Computed values

r2SCAN+rVV10, corrected for spin-orbit coupling run on AgGaTe2 (space group I-42d) finished: formation energy = -0.29 eV/atom [expt.: formation enthalpy = -119.6 kJ/mol (298 K, EMF)]
revTPSS run on monoclinic GaTe (space group C2/m) finished: formation energy = -0.33 eV/atom [expt.: formation enthalpy = -78 kJ/mol, or -0.40421 eV/atom (298 K, calorimetry)]
PBE+D3 run on CaFe4Sb12 (space group Im-3) finished: formation energy = -0.21 eV/atom
RPBE run on D022 TaPd3 (space group I4/mmm) finished: formation energy = -0.46 eV/atom [expt.: formation enthalpy = -144.4 kJ/mol (direct synthesis calorimetry at 1473 K)]